| Crystal | Space group | System | Method | Remark | Result | experiment |
|---|---|---|---|---|---|---|
| ScCuSe$_2$ | No. 122 | (110) face, slab thickness = 8.0 Å | PBE | - | ionization potential 5.80 eV | - |
| ordered PbSe$_{0.5}$S$_{0.5}$ | No. 123 | - | GW (G₀W₀@PBE) | - | calculated band gap 0.65 eV | PbSe0.5S0.5 (alloy, Fm-3m): band gap 0.33 eV (300 K) |
| Cs$_2$TeSe$_2$ | No. 36 | - | PBE0@PBE | - | calculated band gap 2.06 eV | - |
| eta-Sn$_4$Au | No. 68 | (001) face, slab thickness = 6.5 Å | PBEsol | - | surface energy 0.59 J/m2 | - |
| ordered Si$_{0.5}$Ge$_{0.25}$Sn$_{0.25}$ | No. 160 | (11$\bar{2}$0) face, 6.2 Å thick hydrogen-passivated film | PBE+D3 | - | electron affinity 3.16 eV | - |
| ZnCdMg$_2$S$_2$O$_2$ | No. 6 | - | BLYP | doubtful: it includes the strain energy of another functional's geometry | formation energy -1.55 eV/atom | - |
| ordered W$_{0.5}$Mo$_{0.5}$S$_2$ | No. 164 | neutral S monovacancy (site 3 of 4), calculated in a cell of 48 atoms | LDA | - | calculated gap between filled and empty levels 0.106 eV | - |
| α-GeTe | R3m | (11-20) surface, 10.6 Å film | PET-OMAD-S (machine-learned potential) | - | surface energy 0.47 J/m2 | - |
| CdSn$_2$SeTe$_2$ | No. 11 | (010) face, slab thickness = 8.8 Å | PBE | - | ionization potential 4.76 eV | - |
| MoN (molybdenum mononitride) | No. 194 | Cr incorporated on the Mo sublattice (site 1 of 2), 1/16 substitution | PBE | doubtful | density of states within about 0.4 eV of the Fermi level 0.464 states/eV per atom | - |
| ordered Si$_{0.5}$Ge$_{0.5}$ | No. 187 | (0001) face, 19.4 Å thick hydrogen-passivated film | HSE06@PBE | - | calculated smallest direct gap 1.287 eV | - |
| CaZn3F8 | Pm-3m | - | r2SCAN | - | electron effective mass 0.45 m_e | - |
| V$_3$Ta$_2$CN$_4$ | No. 139 | (110) face, slab thickness = 8.4 Å | r2SCAN | - | calculated band gap 0.00 eV | - |
| PtCoGeSi | No. 4 | (001) face, slab thickness = 5.5 Å | PBE | - | calculated band gap 0.00 eV | - |
| Cd$_2$V$_2$O$_7$ (cadmium pyrovanadate) | No. 12 | (110) face, slab thickness = 5.4 Å | rSCAN | - | calculated band gap 2.95 eV | - |
| Cd2SeTe | P3m1 | (11-20) surface, 9.1 Å film | HSE06@PBE | - | ionization potential 6.06 eV | - |